DFT results

TlFeCl6 (R-3), spins up-up-down by GAM => net magnetization 0.21 μB/atom
Sn4AgAu (#227) by DFT-r2SCAN => crystal density 8.498 g/cm3, avg. NN distance rNN 2.912 angstrom, lattice parameter a 13.46 angstrom
VMgF6 (#123), P4/mmm ordering, 33% unlike pairs by CHGNet 0.3.0 (machine-learned potential) => atomic volume 15.4 Å3/atom
Ba3Tl2P4 (C2/c) by SevenNet-0 (machine-learned potential) (remark: without LO-TO splitting) => ω_max(Γ) 246 1/cm
CoGe (#194), from an initial WZ structure by DFT-r2SCAN => E_f 0.42 eV per atom
Sr6SnO8 (Fm-3m) by DFT-r2SCAN => lattice parameter a 10.15 angstrom, crystal density 4.900 g/cm3, avg. NN distance rNN 2.352 angstrom
Mg3MnO4 (Pmmm), +0.8% biaxial strain in the (010) plane by DFT-PBEsol => longest Mn–neighbour distance in the first coordination sphere 2.200 angstrom, strain component in the direction normal to (010) -0.624 %
Y4Ba3O9 (#146), biaxial ε∥ = +1.2%, (0001) plane by DFT-PBEsol => lattice parameter a 6.119 angstrom, c 25.11 angstrom, crystal density 5.579 g/cm3, avg. NN distance rNN 2.307 angstrom, shortest Y–neighbor distance in the first coordination shell 2.205 angstrom, longest Y–neighbour distance in the first coordination sphere 2.433 angstrom; vs experiment: unstrained Y4Ba3O9 (R3): a = 6.11, c = 25.187 Å (293 K, X-ray and neutron powder diffraction)
Ni8RhTa2 (#12) by MACE-MPA-0 (machine-learned potential) (remark: without LO-TO splitting) => ω_max(Γ) 234 1/cm
ZnWN2 (P63mc), at 10 GPa by DFT-r2SCAN => volumetric strain -3.370 %
AgBC4PN3 (#160) by PBEsol+D3 => computed band gap Eg 3.88 eV
MnTe2 (#64), (001) in-plane biaxial strain of +1.6%, no out-of-plane cell relaxation by r2SCAN+rVV10 => computed band gap Eg 0.00 eV
NiBa2P2 (#139), at a pressure of 3 GPa by AM05 => near-Fermi-level density of states (DOS, window half-width ≈ 0.2 eV) 0.931 states/eV per atom, degree of spin polarisation around EF -8.41 %, maximum local spin moment 0.313 Bohr magnetons
ScTe (#194), biaxial ε∥ = -1%, (0001) plane by DFT-r2SCAN => near-Fermi-level density of states (DOS, window half-width ≈ 0.2 eV) 0.595 states/eV per atom, total energy per atom referenced to zero strain 1.349 meV per atom, average in-plane stress (tensile positive) -0.876 GPa
ordered Ge0.125Si0.875 (#166), biaxial ε∥ = +0.8%, (0001) plane by DFT (LDA) => near-Fermi-level density of states (DOS, window half-width ≈ 0.2 eV) 0.448 states/eV per atom, total energy per atom referenced to zero strain 1.441 meV per atom, average in-plane stress (tensile positive) 1.320 GPa
BiIn2Ni2Co2Sb (#6) by DFT-r2SCAN => lattice parameter a 5.170 angstrom, lattice parameter b 3.921 angstrom, c 6.870 angstrom, crystal density 9.487 g/cm3, avg. NN distance rNN 2.567 angstrom, lattice angle β of the conventional cell 90.05 °